Computed values

formula	symmetry	method	volume [Å³/atom]	observed
rhombohedral Na3MoO3F3	R3, no. 146	PBEsol0	13.0	volume 13.31 Å³/atom (diffraction)
tetragonal Ni4BC	I422, no. 97	DFT (PBEsol)	8.4	-
monoclinic Sr2Pd3Au3Ga2	C2/m, no. 12	DFT (PBEsol)	20.0	-
monoclinic ordered Hf0.75Zr0.25Si2	Cm, no. 8	DFT (PBEsol)	16.0	-